Simulation summary

## C18 Sr1 [#189]
r²SCAN+rVV10 results
C–C nearest-neighbor distance: 1.42 Å
nearest-neighbour Sr–C distance: 2.89 Å

## Br6 Cr1 In1 Rb2 [#225]
r²SCAN+U+rVV10 results
volume per atom: 32.5 Å3/atom

## β-tellurium(IV) oxide
r²SCAN with spin–orbit coupling results
r2SCAN E_g w/ SOC: 3.01 eV
measured: optical gap = 3.7 eV (optical absorption)

## Cs2 O5 Rb4 Zn2 [#12]
r²SCAN results
[101]-direction electron mass: 0.36 m₀
electron effective mass m_e* along the b direction: 0.40 m₀
[10−1]-direction electron mass: 0.49 m₀

## Ba3 La3 Se8 Y1 [#166]
r²SCAN+rVV10 results
formation energy: -2.29 eV per atom

## AgIn2GaSn [P4/nmm]
r²SCAN results
formation energy: 0.10 eV per atom

## Bi2Po2Se [R-3m]
r²SCAN+rVV10 results
calculated lowest direct bandgap: 0.14 eV
calculated energy gap including spin-orbit interaction: 0.00 eV

## O14 P5 Sm1 [#14]
r²SCAN results
number of electrons in occupied 5d states per Sm atom: 1.1
occupied Sm 5d band center relative to the valence band maximum: -3.69 eV
number of electrons in occupied 3p states per P atom: 1.1
occupied P 3p band center relative to the valence band maximum: -5.93 eV
number of electrons in occupied 2p states per O atom: 4.9
occupied O 2p band center relative to the valence band maximum: -3.02 eV